At the HSE12s level, Y3Co2Ni in P4/mmm shows a calculated band gap of 0.00 eV. According to vdW-DF3-opt1, orthorhombic Pd3Au2Al in Cmmm, No. 65 has a density of states within about 0.4 eV of the Fermi level of 0.297 states/eV per atom. At the r2SCAN+D3(BJ)-ATM level, Sn substituting for Mg in chalcopyrite MgSiP2 in I-42d (1 in 10) shows a calculated widest gap near the Fermi level of 1.247 eV and a calculated gap between filled and empty levels of 0.000 eV. In the lab, undoped MgSiP2 (chalcopyrite, I-42d) shows a band gap of 2.34 eV (UV-vis-NIR transmittance). According to DFT-r2SCAN, La_Rb^{0} (site 2 of 2) in rhombohedral Rb3LaCl6 in R-3, No. 148 (vs. pure elements, 30 atoms/cell) (remark: doubtful: it includes the strain energy of another functional's geometry) has a formation energy of 1.71 eV. According to optB88-vdW, Cu_i^{0} in monoclinic YScIn2N4 in C2/m, No. 12 (vs. pure elements, 32 atoms/cell) (remark: doubtful: it includes the strain energy of another functional's geometry) has a formation energy of 4.72 eV. According to DFT-PBEsol, orthorhombic Ta2NbP in Cmcm, No. 63 (remark: without LO-TO splitting) has a highest zone-center phonon frequency of 409 cm-1. According to vdW-DF2, V_Y^{0} in cubic Y6In2CO in Fm-3m, No. 225 (vs. pure elements, 30 atoms/cell) (remark: doubtful: it includes the strain energy of another functional's geometry) has a formation energy of 1.31 eV. At the PET-OMat-S+D3(BJ) (machine-learned potential) level, Al3Ga2N3As2 in C2 shows a shear modulus (Hill average) of 71.96 GPa, a Young's modulus (Hill average) of 179.7 GPa, a highest zone-centre vibration of the computed cell of 639.4 cm⁻¹, an energy of mixing from Ga5N3As2 and Al5N3As2 in the C2 structure of 36.60 meV/atom, a Poisson's ratio (Hill average) of 0.248 and a Vickers hardness (empirical estimate) of 10.87 GPa. At the PET-OMat-S (machine-learned potential) level, rhombohedral In4AlAs3Sb2 in R3m, No. 160 (remark: without LO-TO splitting) shows a highest zone-center phonon frequency of 296 cm-1. According to DFT-r2SCAN, tetragonal Ni3InAl2(110) surface in P4/mmm, No. 123 (film thickness 4.1 Å) has a surface energy of 1.55 J/m2. According to r2SCAN+D3(BJ)-ATM, a neutral Cd-on-Zn antisite (site 3 of 5) in MgCdZn5O7 in R3m (42-atom cell, from the pure elements) has a formation energy of 1.08 eV. At the DFT-r2SCAN level, rhombohedral MgY4Zn2Al(10-10) surface in R-3m, No. 166 (film thickness 7.3 Å) shows a surface energy of 1.23 J/m2. At the DFT-HSE06 level, Fe_V (next to 4 Mo, 4 Pd and 6 V) in tetragonal V3Mo2Pd in P4/mmm, No. 123 (1-in-12 replacement) (remark: doubtful: it includes the strain energy of another functional's geometry) shows a substitution energy of -0.99 eV. According to PET-OMat-S (machine-learned potential), a neutral As-on-Ga antisite (site 3 of 3) in Ga5Al2As7 in Imm2 (28-atom cell, from the pure elements) has a formation energy of 1.81 eV. At the DD-RSH-CAM level, monoclinic PtTeCl2 in P21/m, No. 11 shows a calculated widest gap near the Fermi level of 2.355 eV and a calculated gap between filled and empty levels of 2.355 eV. According to DFT-PBEsol, Cr substituting for Sn in Ta3Sn in Pm-3n (1 in 8) has a density of states within about 0.4 eV of the Fermi level of 0.938 states/eV per atom.